r2SCAN gives Cs2KAm2Si4O14 (Cmmm) a nearest-neighbour Si–O distance of 1.61 Å, a nearest-neighbour Am–O distance of 2.10 Å, a nearest-neighbour K–O distance of 2.85 Å and a nearest-neighbour Cs–O distance of 3.22 Å. r2SCAN predicts that Mg<sub>3</sub>In<sub>2</sub>Sn<sub>2</sub> (C2/m) has a spectral reflectance R(λ) at 450 nm of 68 %, a spectral reflectance R(λ) at 550 nm of 65 %, a spectral reflectance R(λ) at 633 nm of 65 % and a spectral reflectance R(λ) at 650 nm of 64 %. r2SCAN predicts that Rh<sub>3</sub>Au<sub>2</sub>In<sub>8</sub> (Cmmm) has an absorption cross section per unit volume of a small sphere in water from 400 to 700 nm of 19 μm²/μm³ and an absorption cross section per unit volume of a small sphere in water from 700 to 1350 nm of 5.1 μm²/μm³. r2SCAN+U predicts that Na2FeInO4 (P2/m) has an average volume per atom of 11.5 Å^3/atom. r2SCAN gives Gd2YNiPt2Sn3 (Amm2) a net magnetic moment μ of 0.00 Bohr magnetons per atom. r2SCAN predicts that PdCrO<sub>4</sub> (C2/c) has an n-type DOS effective mass of 11 m_0, an effective density of states at the conduction band edge at room temperature of 8.8e+20 cm^-3, an energy offset of the second conduction band from the first of 0.00 eV, an effective hole mass of 2.0 m_0, a valence-band density-of-states effective mass of 8.2 m_0 and a N<sub>V</sub> (300 K) of 5.9e+20 cm^-3. r2SCAN gives Ni<sub>3</sub>RhAl<sub>4</sub> (P4/mmm) an ε′(633 nm) of -1.8 and an imaginary permittivity ε″ at 633 nm of 7.9. r2SCAN predicts that CaRu<sub>2</sub>Si<sub>2</sub> (I4/mmm) has a (ρλ)_max (worst transport axis) of 50.4 ×10⁻¹⁶ Ω m². r2SCAN predicts that BaAu<sub>2</sub>InSn (I-4m2) (remark: metallic, and in good metals electrons carry most of the heat) has an electron thermal conductivity k<sub>e</sub> at room temperature (WF law) of 30 W m⁻¹ K⁻¹, a B/G ratio of 2.73, a compressional wave velocity of 3.12 km/s, a transverse speed of sound of 1.55 km/s, a v<sub>m</sub> of 1.74 km/s, a characteristic Debye temperature Θ of 174 K and a κ<sub>L</sub>,min of 0.39 W m⁻¹ K⁻¹. r2SCAN shifted to the HSE06 gap gives LaAlO3 (Cmcm) an a-axis refractive index at 589 nm of 1.81, a real part of the refractive index for E ∥ b at 589 nm of 1.81 and an index of refraction for c-polarized light (589 nm) of 1.80. When LaAlO3 (R-3c) is measured, the refractive index is 2 (at 1240 nm, spectroscopic ellipsometry). HSE06 predicts that KLi3U4S12 (Im-3) has a computed E<sub>gap</sub> of 2.22 eV. r2SCAN gives ScVSi (P4/nmm) a nearest-neighbour V–Si distance of 2.54 Å and a nearest-neighbour Sc–Si distance of 2.75 Å. r2SCAN gives Ti<sub>3</sub>Pd<sub>3</sub>GeSi<sub>2</sub> (P-62m) an average volume per atom of 15.1 Å^3/atom. r2SCAN + spin-orbit coupling predicts that K<sub>2</sub>NaNbSe<sub>4</sub> (I-42m) has a spin-orbit split-off energy of 0.20 eV, a valence-band spin splitting of 0.00 meV, a valence-band spin-splitting coefficient α of 0.06 eV Å and a conduction band spin-splitting energy of 0.00 meV. r2SCAN gives Li<sub>2</sub>TlInS<sub>4</sub> (I-4) a sulfur 3p occupation number per atom of 4.8 and a centroid of the occupied S 3p PDOS (E<sub>VBM</sub> = 0) of -1.51 eV. r2SCAN gives Ru2ZrIn (P4/mmm) a spectral reflectance R(λ) at 450 nm of 47 %, a spectral reflectance R(λ) at 550 nm of 48 %, a spectral reflectance R(λ) at 633 nm of 47 % and a spectral reflectance R(λ) at 650 nm of 46 %. r2SCAN gives Ba<sub>3</sub>Ag<sub>4</sub>Ga<sub>2</sub> (C2/m) a Ga local moment of 0.11 μ_B. r2SCAN predicts that WNi<sub>4</sub>Ru (Cmmm) has a formation energy of 0.01 eV atom⁻¹. r2SCAN predicts that Ta<sub>5</sub>Co<sub>4</sub>P<sub>4</sub> (I4/m) has a fractional change in magnetic moment per fractional change in volume of 3.30 and a bulk modulus of 247 GPa. r2SCAN predicts that weberite-type La<sub>3</sub>NbO<sub>7</sub> (Pnma) has a B/G ratio of 1.83, a compressional wave velocity of 5.57 km/s, a transverse speed of sound of 3.13 km/s, a v<sub>m</sub> of 3.48 km/s, a characteristic Debye temperature Θ of 419 K and a κ<sub>L</sub>,min of 1.1 W m⁻¹ K⁻¹. r2SCAN predicts that Pt<sub>2</sub>Cu<sub>2</sub>Au<sub>3</sub> (P-1) has a spectral extent of optical hyperbolicity of 0.00 eV and an average interband ε₂ between 800 and 2500 nm of 36. r2SCAN+rVV10 predicts that Cs2AgBr3Cl (Amm2) has a chlorine 3p occupation number per atom of 5.6 and a centroid of the occupied Cl 3p PDOS (E<sub>VBM</sub> = 0) of -2.17 eV. r2SCAN predicts that LaCuAu3 (Cmcm) has an imaginary part of the interband dielectric function at 0.5 eV of 74, an imaginary part of the interband dielectric function at 0.75 eV of 55, an imaginary part of the interband dielectric function at 1 eV of 39, an imaginary part of the interband dielectric function at 1.25 eV of 27, an imaginary part of the interband dielectric function at 1.5 eV of 19 and an imaginary part of the interband dielectric function at 2 eV of 14. r2SCAN+rVV10 gives C10H12IN5O3 (P21) a computed minimum vertical band gap in the presence of SOC of 3.48 eV. r2SCAN+rVV10 gives Ba<sub>2</sub>PaP<sub>3</sub> (C2/m) an n-type DOS effective mass of 0.74 m_0, an effective density of states at the conduction band edge at room temperature of 1.6e+19 cm^-3, an energy offset of the second conduction band from the first of 0.33 eV, an effective hole mass of 1.1 m_0, a valence-band density-of-states effective mass of 1.6 m_0 and a N<sub>V</sub> (300 K) of 4.9e+19 cm^-3. r2SCAN predicts that Mg5Au3 (I4/mcm) has an average volume per atom of 18.7 Å^3/atom. r2SCAN gives Pd6Pt2Bi (C2/m) an average interband ε₂ between 800 and 2500 nm of 59. HSE06 predicts that BiCrGeO<sub>5</sub> (P-1) has a computed smallest direct gap of 3.41 eV and a computed energy gap including spin-orbit interaction of 3.01 eV. r2SCAN shifted to the HSE06 gap predicts that Bi<sub>2</sub>WO<sub>6</sub> (Aea2) has a n(0) of 2.34, a high-frequency relative permittivity of 5.45, a real refractive index (589 nm) of 2.42, a long-wavelength birefringence of 0.051, a birefringence (λ = 589 nm) of 0.064 and an Abbe number V<sub>d</sub> of 22. r2SCAN predicts that Hf2NbRh (P4/mmm) has a nearest-neighbour Hf–Rh distance of 2.83 Å and a nearest-neighbour Hf–Nb distance of 2.95 Å. r2SCAN gives Sc<sub>3</sub>As<sub>2</sub> (Pnma) (remark: metallic, and in good metals electrons carry most of the heat) an electron thermal conductivity k<sub>e</sub> at room temperature (WF law) of 8.3 W m⁻¹ K⁻¹, a B/G ratio of 1.56, a compressional wave velocity of 6.06 km/s, a transverse speed of sound of 3.56 km/s, a v<sub>m</sub> of 3.95 km/s, a characteristic Debye temperature Θ of 429 K and a κ<sub>L</sub>,min of 0.98 W m⁻¹ K⁻¹. r2SCAN+rVV10 predicts that LiPb<sub>2</sub>BiTe<sub>4</sub> (P2/m) has a tellurium 5s occupation number per atom of 1.8, a centroid of the occupied Te 5s PDOS (E<sub>VBM</sub> = 0) of -10.77 eV, a tellurium 5p occupation number per atom of 4.5 and a centroid of the occupied Te 5p PDOS (E<sub>VBM</sub> = 0) of -2.21 eV.